Simulation summary

When a (001) slab of MgRhIn<sub>2</sub> intermetallic (Cmcm) (16.8 Å thick film) is calculated with PBEsol, the E<sub>surf</sub> is 1.10 J/m².
We ran r²SCAN+D3(BJ)+SOC on Ca4Ag2ZnGa (R-3m) (remark: doubtful: it includes the strain energy of another functional's geometry) and found that its heat of formation is -0.32 eV/atom.
We ran HSE06 on SrIrNiZn intermetallic (R3m) (remark: doubtful: it includes the strain energy of another functional's geometry) and found that its heat of formation is -0.20 eV/atom.
We ran LDA on ordered MnAsSe<sub>2.5</sub>S<sub>1.5</sub> (P1) and found that its density of states N(E) averaged over approximately E<sub>F</sub> ± 0.4 eV is 0.362 states/eV per atom, its spin polarization around the Fermi energy is -11.16 % and its maximum local spin moment is 2.649 Bohr magnetons.
We ran r2SCAN on the (0001) facet of ErH3O3 (P63/m, No. 176) (5.2 Å thick) (remark: not the ground state) and found that its maximum local spin moment is 2.961 Bohr magnetons.
When Mg2Cd3S3Se2 (Cm) is calculated with PBEsol, the theoretical largest gap near E<sub>F</sub> is 0.921 eV and the theoretical energy separation between the highest filled and lowest empty states is 0.921 eV.
We ran HSE12 on a (010) thin film of beryllium mercury telluride BeHg<sub>4</sub>Te<sub>5</sub> (approximately 9 Å thick, indexed in the ordered unit cell, with Se on the outermost Te sites) and found that its theoretical smallest valence-to-conduction band gap at the same k-point is 1.619 eV.
When Nb<sub>2</sub>TaW<sub>6</sub> intermetallic (C2/m) is calculated with HISS, the density of states N(E) averaged over approximately E<sub>F</sub> ± 0.4 eV is 0.409 states/eV per atom.
When a (110) slab of Ru<sub>2</sub>Ir<sub>3</sub>Zn intermetallic (P4/mmm) (7.6 Å thick film) is calculated with PBEsol, the vacuum work function is 5.22 eV.
We ran r2SCAN on the (010) surface of Ti2Se3 (P21/m) (3.5 Å film) and found that its average nearest-neighbour interatomic distance is 2.444 Å, its film thickness (nucleus to nucleus) is 2.856 Å and its min. internuclear distance is 2.400 Å.
When a 2D form of ordered InSe<sub>0.75</sub>S<sub>0.25</sub> is calculated with HSE06, the theoretical largest gap near E<sub>F</sub> is 2.372 eV and the theoretical energy separation between the highest filled and lowest empty states is 2.372 eV.
As measured, CuCN2 (Cmcm) has a volume of 10.86 Å³/atom (diffraction). When copper(II) carbodiimide (CuCN<sub>2</sub>) (Cmcm) is calculated with r²SCAN+D3(BJ), the volume per atom is 10.5 Å3/atom.
We ran HSE06 on Hf<sub>3</sub>NbV<sub>8</sub> intermetallic (Cm) and found that its density of states N(E) averaged over approximately E<sub>F</sub> ± 0.4 eV is 1.401 states/eV per atom.
We ran r2SCAN on InAlTe3 (Cc) and found that its unit cell dimension a is 7.474 Å, its lattice parameter b is 13.20 Å and its c is 7.399 Å.
When a (001) film of Cr2TeO6 (about 9 Å thick, with S for the outermost O) is calculated with r2SCAN, the VBM depth below vacuum is 5.99 eV.
When the Mg<sub>Nb</sub> defect in A15 niobium-germanium (16.7% Mg-doped) is calculated with optB88-vdW, the density of states N(E) averaged over approximately E<sub>F</sub> ± 0.4 eV is 0.735 states/eV per atom.
We ran r2SCAN on the Sc<sub>Ga</sub> defect in zinc-blende gallium(III) nitride (F-43m) (site fraction 1/16) and found that its unit cell dimension a is 4.530 Å, its mean dopant-site bond length (CN = 4) is 2.066 Å and its volume change per atom is 1.590 %.
We ran HSE06 on the rubidium strontium antimonide RbSrSb (P4/nmm) and found that its volume per atom is 46.2 Å3/atom.
When a neutral O vacancy (site 2 of 4) in WTiIr2O8 (Cmm2) (24-atom cell, from the pure elements) is calculated with PBEsol, the defect formation energy is 3.73 eV.
We ran HSE06 on YZr3Al8 (P3m1) and found that its density of states N(E) averaged over approximately E<sub>F</sub> ± 0.4 eV is 0.311 states/eV per atom.
We ran HSE06 on Ti11PbAl4O2 (Pm) (far pair) and found that its theoretical energy separation between the highest filled and lowest empty states is 0.000 eV.
We ran HSE06 on the (11-20) surface of BaLaPd2P2 (P-3m1) (10.5 Å film) and found that its theoretical band gap is 0.00 eV.
When the barium tin oxide BaSn<sub>2</sub>O<sub>3</sub> (Imma) is calculated with LDA (remark: doubtful: it includes the strain energy of another functional's geometry), the heat of formation is -2.03 eV/atom.
We ran PBEsol on Tl6AsPO8 (P3) and found that its volume per atom is 20.0 Å3/atom.
We ran r2SCAN on ordered Al<sub>1.5</sub>Ga<sub>0.5</sub>Se<sub>3</sub> (Cm) and found that its m<sub>e</sub>* is 0.42 m_e.
We ran HISS+SOC on a (11-20) slab of ordered Cd<sub>0.5</sub>Zn<sub>0.5</sub>Se<sub>0.75</sub>Te<sub>0.25</sub> (R3m) (8.4 Å thick film) and found that its theoretical band gap is 2.47 eV.
We ran PBEsol on a (010) slab of Al<sub>5</sub>NP<sub>3</sub>As (Imm2) (3.8 Å thick film) and found that its E<sub>surf</sub> is 0.78 J/m².
We ran SCAN on Sr<sub>6</sub>Rh<sub>2</sub>Ag intermetallic (P-31m) and found that its density of states N(E) averaged over approximately E<sub>F</sub> ± 0.4 eV is 0.545 states/eV per atom.
When Co<sub>2</sub>Ga<sub>3</sub> intermetallic (P-3m1) is calculated with LDA, the density of states N(E) averaged over approximately E<sub>F</sub> ± 0.4 eV is 0.738 states/eV per atom.
In the lab, CuWO4 (P-1) shows a band gap of 2.25 eV. When triclinic copper(II) tungstate is calculated with r2SCAN (remark: not the ground state), the theoretical largest gap near E<sub>F</sub> is 0.970 eV and the theoretical energy separation between the highest filled and lowest empty states is 0.813 eV.
When Sb substituting for Pb in Hf5CuPb3 (P63/mcm) (1 in 12) is calculated with optB88-vdW (remark: doubtful: it includes the strain energy of another functional's geometry), the ΔE<sub>sub</sub> is -1.19 eV.
When the Ga<sub>Ti</sub><sup>0</sup> defect in Ti<sub>2</sub>Ga<sub>5</sub> intermetallic (P4/mbm) (42-atom supercell) is calculated with mBEEF, the density of states N(E) averaged over approximately E<sub>F</sub> ± 0.4 eV is 0.489 states/eV per atom.